| crystal | symmetry | system | method | remark | result | lab value |
|---|---|---|---|---|---|---|
| Ge3SiS8 | C2 | - | DD-RSH-CAM with spin-orbit coupling | - | computed bandgap energy 3.44 eV | - |
| monoclinic SrC$_2$N$_4$H$_2$ | C2/c | - | r²SCANh | - | E$_{form}$ -0.46 eV atom⁻¹ | - |
| monoclinic NaMn$_2$FeO$_6$ | C2/m | temperature: 300 | Boltzmann equation in r²SCAN+U | without scattering by spins | orientation-averaged phonon thermal conductivity at T = 300 K from r²SCAN+U Boltzmann transport calculations 8.99 W/m-K; smallest eigenvalue of the κ$_{lat}$ tensor (r2SCAN+U, T = 300 K) 1.40 W/m-K; κ$_{lat}$ anisotropy (most conductive over least conductive direction) at T = 300 K calculated with r2SCAN+U 9.2 | - |
| monoclinic Cs$_2$HgCd$_4$SnSe$_8$ | C2/c | temperature: 300, mass of: Hg, mass: 112.4 | Boltzmann equation in r²SCAN+rVV10, with Hg's mass set to 112.4 | - | directionally averaged κ$_L$ at 300 K from the r2SCAN phonon BTE with one element's mass altered 0.28 W/m-K; phonon thermal conductivity κ$_{ph}$ in the highest-κ direction at 300 K, from the Boltzmann equation with r2SCAN and a modified mass for one element 0.30 W/m-K; κ$_{lat}$ along the lowest-conductivity axis (T = 300 K, BTE, r²SCAN, mass of one atomic species changed) 0.23 W/m-K; κ$_{lat}$ anisotropy ratio (max/min) at 300 K from the r2SCAN phonon BTE with mass substitution on a single element 1.32; direction-averaged κ$_L$ at 300 K without isotope scattering (r2SCAN phonon BTE, modified atomic mass for one element) 0.28 W/m-K; mean fractional linewidth ⟨Γ/ω⟩ at T = 300 K from the phonon BTE (r2SCAN, one element assigned a different mass) 7.65 % | - |
| rhombohedral Sn$_5$Te$_6$ | R$\bar{3}$m | - | r2SCAN | - | mass per unit volume 6.27 g cm⁻³; energy relative to competing phases -1 meV atom⁻¹; crystal binding energy relative to isolated atoms 2.97 eV atom⁻¹; density of states at the Fermi level 0.44 per eV per atom | - |
| tetragonal Zn$_2$SiSe$_4$ | I$\bar{4}$ | - | r²SCAN+rVV10 | - | shear modulus 29 GPa; elastic modulus (E) 74 GPa | - |
| trigonal In$_5$Nb$_2$S$_4$ | P$\bar{3}$m1 | - | r2SCAN | - | mass per unit volume 5.89 g cm⁻³; energy relative to competing phases 60 meV atom⁻¹; crystal binding energy relative to isolated atoms 4.04 eV atom⁻¹; density of states at the Fermi level 0.47 per eV per atom | - |
| cubic Si$_{19}$C$_4$ | P$\bar{4}$3n | - | r2SCAN | - | K$_0$ 106 GPa | - |
| HfGeO4 | I41/a | temperature: 300, grain: 20 | Boltzmann equation in PET-MAD, on a structure that the potential relaxed and DFT didn't | - | κ$_l$,avg (grain size 20 nm, 300 K, MLIP-BTE) 4.65 W/m-K | - |
| CoIrAl6 | P-6m2 | - | r2SCAN | - | atomic volume 14.6 Å^3/atom | - |
| Ag3AuIn2Ga2Te8 | P2 | - | AMSET without the carriers' screening of phonons (r²SCAN's bands fitted to HSE06's, with spin-orbit coupling) | - | ratio of POP to total scattering rate for holes in the pristine crystal at T = 900 K 90 %; p-type power factor anisotropy at 900 K (AMSET, best-axis peak over worst-axis value at the same doping) 2.1; (S²σ)_max for hole doping along the highest-PF axis (AMSET, T = 900 K) 19.7 μW/(cm K²); AMSET-predicted p-type electrical conductivity at a carrier density of 10¹⁹ cm⁻³ and T = 900 K 41 S/cm; AMSET-calculated mobility at 900 K for a hole concentration of 10¹⁹ cm⁻³ 25 cm2/V·s | - |
| Cu4Si | P213 | - | r2SCAN | - | average interband ε$_2$ from 800 to 2500 nm 51.2; mean absorption cross section per unit volume of a small sphere in water at wavelengths from 700 to 1350 nm 4.2 μm² per μm³; mean absorption cross section per unit volume of a small sphere in water at wavelengths from 400 to 700 nm 14.7 μm² per μm³ | - |
| tetragonal BeSiB$_2$As$_4$ | I$\bar{4}$ | - | DD-RSH-CAM with spin-orbit coupling | - | computed DD-RSH-CAM minimum direct gap minus fundamental gap 0.22 eV | - |
| monoclinic ordered ScTa$_{0.1}$Nb$_{0.9}$O$_4$ | C2 | - | r2SCAN | - | net magnetization 0.00 Bohr magnetons per atom | - |
| monoclinic Zr$_5$AlSi$_2$N | C2/c | - | r2SCAN | - | atomic volume 17.4 Å^3/atom | - |
| tetragonal LiPd$_4$O$_5$ | P4$_2$/mmc | - | r2SCAN | - | net magnetization 0.00 Bohr magnetons per atom | - |
| ZrNb6 | R-3 | - | r2SCAN | - | K$_0$ 155 GPa | - |
| Co4Pt5 | I4/mmm | - | PBEsol | - | mean spin polarisation of the phonon-limited current 81 %; largest phonon-limited transport spin polarisation along any direction 81 %; magnitude of the mean phonon-limited current spin polarization 81 %; phonon-limited resistivity along the most conductive direction at 300 K 6.47 micro-ohm cm | - |
| V2Au3N | P-3m1 | - | r2SCAN | - | mass per unit volume 13.83 g cm⁻³; energy relative to competing phases 15 meV atom⁻¹; crystal binding energy relative to isolated atoms 4.60 eV atom⁻¹; density of states at the Fermi level 0.44 per eV per atom | - |
| monoclinic Cu$_2$InSbS$_4$ | Cm | - | r²SCAN+rVV10 | - | K$_0$ 54 GPa | - |
| rhombohedral AgBiTeSe | R3m | temperature: 300, bands: hse06, doping: 20 | r²SCAN's bands fitted to HSE06's (with spin-orbit coupling) | - | HSE06+SOC band gap of the bands used (negative for band overlap) 0.28 eV | - |
| rhombohedral VCr$_2$MnAl(11$\bar{2}$0) slab | R3m | - | r2SCAN | - | surface formation energy 2.28 J/m² | - |
| luzonite Ga$_{0.75}$Al$_{0.25}$As | - | - | a model fitted to full electron-phonon transport (PBEsol, on bands fitted to HSE06's) | - | optimized power factor S²σ for electron doping (directional mean, model calibrated on full matrix elements) 20 μW/(cm K²) | - |
| orthorhombic Au$_2$PbP$_2$ | Cmcm | - | r²SCAN+rVV10 | - | spin polarization of the current (negative for minority spin) 0.00 %; RMS Fermi velocity v$_F$,rms 8.00 10⁵ m/s; lowest plasma frequency ω$_p$ along any direction 4.88 eV; ρλ 15.6 10⁻¹⁶ Ω m²; ρλ figure of merit along the optimum axis 12.9 10⁻¹⁶ Ω m²; worst-axis ρλ product 19.1 10⁻¹⁶ Ω m² | - |
| orthorhombic TaNiGa | Pnma | - | r2SCAN | - | shear modulus 95 GPa; elastic modulus (E) 247 GPa | - |
| zinc blende lithium fluoride | - | temperature: 300, grain: 20 | Boltzmann equation in r²SCAN+rVV10 | - | Tr(κ$_L$)/3 at 300 K from DFT (r2SCAN) and the Boltzmann transport equation 36.45 W/m-K; lattice thermal conductivity along the least conductive direction at 300 K (BTE, r2SCAN) 36.45 W/m-K; ratio of κ$_L$ in the most conductive direction to that in the least conductive at 300 K (Boltzmann transport, r²SCAN) 1.00; average frequency-normalised phonon linewidth at 300 K (Boltzmann transport, r2SCAN) 1.70 %; coherence fraction κ$_C$/(κ$_P$ + κ$_C$) at 300 K from r2SCAN BTE calculations 1.00 %; average lattice thermal conductivity at 300 K for a grain size of 20 nm (r2SCAN+rVV10) 16.8 W/m-K | LiF (Fm-3m): thermal conductivity 11.3 W/(m K) (300 K) |
| rhombohedral ordered Ta$_{0.5}$Nb$_{0.5}$S$_2$ | R3m | - | optB86b-vdW | - | E$_{form}$ -1.13 eV atom⁻¹ | - |
| orthorhombic Li$_2$Rh$_3$Si$_5$ | Ibam | - | r²SCAN, for the best-conducting or the mean polarisation | above a zero of ε1 at 0.78 eV that is too damped to count | lowest plasmon energy (best-conducting or mean polarization) 19.47 eV | - |
| anatase hafnium(IV) oxide(102) slab | - | - | r2SCAN | - | surface formation energy 1.36 J/m² | - |
| AcGaN2 | P3121 | - | the Wannier-Mott model (on r²SCAN's masses and permittivity) | by the Wannier-Mott model | computed exciton binding energy E$_b$ accounted for in the optical band gap 0.09 eV | - |
| monoclinic Cu$_2$NiGeO$_4$ | P2/m | - | r²SCAN+U | - | mass per unit volume 6.18 g cm⁻³; energy relative to competing phases -7 meV atom⁻¹ | - |
| orthorhombic CaSO$_4$ (anhydrous calcium sulfate) | Pnma | - | r²SCAN+rVV10 | - | atomic volume 12.8 Å^3/atom | CaSO4 (Cmcm): volume 12.73 Å³/atom (diffraction) |